epsilon-Ti2N [P42/mnm, no. 136], substitutional cerium impurity at the titanium site (Ce_Ti), Ce doping level: 25% by r2SCAN meta-GGA => density of states within about 0.4 eV of the Fermi level 1.033 states/eV per atom
MnAu2Zn, (110)-oriented film, thickness t ≈ 9 Å by GAM => work function 4.4 eV
orthorhombic MgCdO2 [Pmmn, no. 59], neutral vacancy on the oxygen sublattice (V_O) (next to 2 Cd and 4 Mg), 32-atom cell, μi = μi(pure element) by r²SCAN+D3(BJ) (remark: doubtful: it includes the strain energy of another functional's geometry) => defect formation energy 4.9 eV
tetragonal MgAg2GeSe4(100) surface [I-4, no. 82], 8.9-Å-thick slab by r2SCAN meta-GGA => electron affinity 4.5 eV
Ti3MoGa2 [P4/mmm], (110) surface, 6.8 Å film by SevenNet-0 (machine-learned potential) => surface energy 1.6 J/m2
δ-AuSn [P63/mmc], Pd substituting for Au, 1 in 16 by DFT (PBEsol) => substitution energy -0.7 eV
6R-TaSe2 by HSE06+D3(BJ) => density of states within about 0.4 eV of the Fermi level 0.438 states/eV per atom
cubic Ba2FeNbO6 [Fm-3m, no. 225] by SCAN0 (remark: not the ground state) => volume 13 Å³/atom
tetragonal AgCu3Zn4 [P4/mmm, no. 123], substitutional gold impurity at the copper site (Au_Cu) (site 3 of 3), substituted fraction x = 1/12 by r2SCAN meta-GGA => density of states within about 0.4 eV of the Fermi level 0.242 states/eV per atom
VRh4Pt4 [I4/mmm] by r²SCAN+SOC => density of states within about 0.2 eV of the Fermi level 0.796 states/eV per atom
KBaSb [P63/mmc], (11-20) surface, 8.9 Å film by DFT (PBEsol) => surface energy 0.5 J/m2
orthorhombic Li2AuSn2 [Fddd, no. 70] by HSE06 hybrid DFT => density of states within about 0.4 eV of the Fermi level 0.217 states/eV per atom
tetragonal BaNbAs [P4/nmm, no. 129] by DFT (PBEsol) => density of states within about 0.4 eV of the Fermi level 0.507 states/eV per atom
orthorhombic ScZrCu10 [Pmmm, no. 47], neutral vacancy on the copper sublattice (V_Cu) (site 4 of 5), 24-atom cell, μi = μi(pure element) by HSE06 hybrid DFT (remark: doubtful: it includes the strain energy of another functional's geometry) => defect formation energy 1.1 eV
CaPtGeSi2 [I4mm], Pb substituting for Ge, 1 in 9 by vdW-DF3-opt2 => density of states within about 0.4 eV of the Fermi level 0.298 states/eV per atom
monoclinic VMo4(100) surface [C2/m, no. 12], 12.6-Å-thick slab by DFT (PBEsol) => work function 4.2 eV
monoclinic TiMo3STe7 [Pm, no. 6], substitutional bromine impurity at the tellurium site (Br_Te) (site 1 of 7), substituted fraction x = 1/14 by TASK => density of states within about 0.4 eV of the Fermi level 0.514 states/eV per atom
monoclinic Zr6N5 [C2/m, no. 12] by r2SCAN meta-GGA => shortest distance between two atoms 2.222 Å
cubic Mn [I-43m, no. 217], substitutional cobalt (Co_Mn) (site 1 of 4), substituted fraction x = 1/29 by DFT (PBEsol) (remark: doubtful) => density of states within about 0.4 eV of the Fermi level 1.291 states/eV per atom, net spin moment of the cell 5.57 μB, largest spin moment on one atom 1.629 μB
TaMoN [P4/nmm] by r²SCAN+SOC => energy of formation -0.9 eV/atom
high-temperature Ru2Ge3 by r2SCAN meta-GGA => lattice constant a 5.740 Å, lattice constant c 9.275 Å, density 9.131 g/cm³, mean distance to the nearest neighbour 2.413 Å, mean distance from Ge to its 2 nearest neighbours 2.427 Å; vs expt.: a = 5.67, c = 9.184 Å (diffraction); Ru2Ge3 (orthorhombic Ru2Ge3 type, Pbcn): density = 9.23 g/cm³ (X-ray density)
hexagonal SrAs [P-6m2, no. 187], neutral vacancy on the strontium sublattice (V_Sr) (site 1 of 2), 32 atoms/cell by DFT (PBEsol) => density of states within about 0.4 eV of the Fermi level 0.301 states/eV per atom
monoclinic Ti6N5(110) surface [C2/m, no. 12], 4.3-Å-thick slab by HSE06 hybrid DFT => calculated band gap 0.0 eV
hexagonal SrPdP(11-20) surface [P-6m2, no. 187], 6.1-Å-thick slab by DFT-LDA => density of states within about 0.2 eV of the Fermi level 1.042 states/eV per atom